DFT results

When AsNb$_{2}$O$_{10}$Sb [Pm, #6] (biaxial ε$_{∥}$ = +3.6%, (001) plane) is calculated with r2SCAN meta-GGA, the lattice constant a is 3.992 Å, the lattice constant b is 3.863 Å, the lattice constant c is 12.44 Å, the density is 4.699 g/cm³, the mean distance to the nearest neighbour is 1.887 Å and the shortest distance from As to its first shell of neighbours is 1.716 Å.
We ran DFT (PBE) on Sc$_{5}$AlN$_{6}$ (scandium aluminum nitride) [C2/m, #12] (biaxial ε$_{∥}$ = +1%, (001) plane) and found that its lattice constant a is 13.88 Å, its lattice constant b is 3.180 Å, its lattice constant c is 6.263 Å, its density is 4.148 g/cm³, its mean distance to the nearest neighbour is 2.207 Å and its shortest distance from Al to its first shell of neighbours is 2.176 Å.
We ran r2SCAN+D3(BJ) on HfPtS$_{4}$ (hafnium platinum sulfide) [P2/m, #10] (biaxial ε$_{∥}$ = +1.5%, (100) plane) and found that its lattice constant a is 5.708 Å, its lattice constant b is 3.648 Å, its lattice constant c is 6.034 Å, its density is 6.635 g/cm³, its mean distance to the nearest neighbour is 2.446 Å and its shortest distance from S to its first shell of neighbours is 2.421 Å.
We ran DFT (PBEsol) on delta-NbNi$_{3}$ (biaxial ε$_{∥}$ = -0.75%, (001) plane) and found that its lattice constant a is 4.163 Å, its lattice constant b is 5.005 Å, its lattice constant c is 4.524 Å, its density is 9.478 g/cm³, its mean distance to the nearest neighbour is 2.492 Å and its shortest distance from Ni to its first shell of neighbours is 2.487 Å. Measurements on NbNi3 (Pmmn) find a = 4.26, b = 5.116, c = 4.565 Å (diffraction, on the paper's own axes).
We ran DFT (PBEsol) on Hf$_{2}$O$_{8}$SiSn [Pm, #6] and found that its lattice constant a is 4.630 Å, its lattice constant b is 3.101 Å, its lattice constant c is 9.335 Å, its density is 7.829 g/cm³, its mean distance to the nearest neighbour is 1.946 Å and its β of the conventional cell is 91.13 °.
We ran PBE+U on Cs3Cr5O9 [P31m] and found that its lattice constant a is 9.145 Å and its lattice constant c is 6.238 Å.
When O$_{10}$SbTa$_{3}$ [Pm, #6] is calculated with DFT (PBE), the lattice constant a is 3.882 Å, the lattice constant b is 3.877 Å, the lattice constant c is 13.15 Å, the density is 6.921 g/cm³, the mean distance to the nearest neighbour is 1.943 Å and the β of the conventional cell is 90.71 °.
When Cd$_{4}$HgMg$_{2}$Te$_{8}$Zn [Imm2, #44] is calculated with DFT (PBE), the lattice constant a is 9.249 Å, the lattice constant b is 9.255 Å, the lattice constant c is 13.07 Å, the density is 5.299 g/cm³, the mean distance to the nearest neighbour is 2.792 Å and the shortest distance from Te to its first shell of neighbours is 2.719 Å.
When W$_{2}$MoCo intermetallic [Fm-3m, #225] (-0.8% uniaxial strain parallel to [111]) is calculated with DFT (PBEsol), the lattice constant a is 6.116 Å, the density is 15.17 g/cm³, the mean distance to the nearest neighbour is 2.629 Å, the shortest distance from Mo to its first shell of neighbours is 2.633 Å, the longest distance from Mo to its first shell of neighbours is 2.654 Å and the mean transverse strain is 0.237 %.
We ran rev-vdW-DF2 on ordered Sn$_{0.5}$Ge$_{0.5}$O [Cmc2$_{1}$, #36] and found that its lattice constant a is 4.700 Å, its lattice constant b is 4.900 Å, its lattice constant c is 11.47 Å, its density is 5.616 g/cm³ and its mean distance to the nearest neighbour is 1.985 Å.
We ran DFT (PBEsol) on C$_{4}$Si$_{3}$Ta [P3m1, #156] and found that its lattice constant a is 3.138 Å, its lattice constant c is 21.14 Å, its density is 5.770 g/cm³ and its mean distance to the nearest neighbour is 1.928 Å.
We ran rev-vdW-DF2 on Ge$_{2}$PbSnTe$_{5}$ [P3m1, #156] (P3m1 ordering, 40% unlike pairs) and found that its lattice constant a is 4.269 Å, its lattice constant c is 17.29 Å, its density is 6.750 g/cm³ and its mean distance to the nearest neighbour is 2.971 Å.